Benchmark for C10H14N4O3 (P-1)

Volume
- calculated, rVV10: 9.213 Å³/atom
- calculated, HSE06+D3(BJ): 9.385 Å³/atom
- lab: 9.83 Å³/atom (298 K, diffraction)